crystal; space group; case; experiment; theory; calculated band gap [eV]
tetragonal In-Ga-Sn compound InGa2Sn; P4/mmm; -; -; r2SCAN meta-GGA; 0.0
tetragonal HfSiSe4; I41/amd; -; -; HSE06 hybrid DFT; 1.6
Na2PbGeSe4; Cm; +2.25% biaxial strain in the (010) plane; -; LC-ωPBE; 6.7
CdZn3S4; P-4m2; -; Cd0.25Zn0.75S (alloy, P63mc): band gap = 3.2 eV (film, optical absorption); GW (G₀W₀@r2SCAN); 3.1
tetragonal Ta-Al-Cu compound TaAl2Cu; P4/mmm; -; -; DFT-LDA; 0.0
orthorhombic Ga3AlNAs3; Pmm2; -; -; PBEsol0; 1.5
rhombohedral In4Al3Sb4As3; R3m; cell parameters taken from Ga4Al3Sb4As3; -; HSE06 hybrid DFT; 0.3
tetragonal rubidium sodium copper oxide (RbNa2CuO2); I4mm; cell parameters taken from KNa2CuO2; -; DFT-LDA; 1.6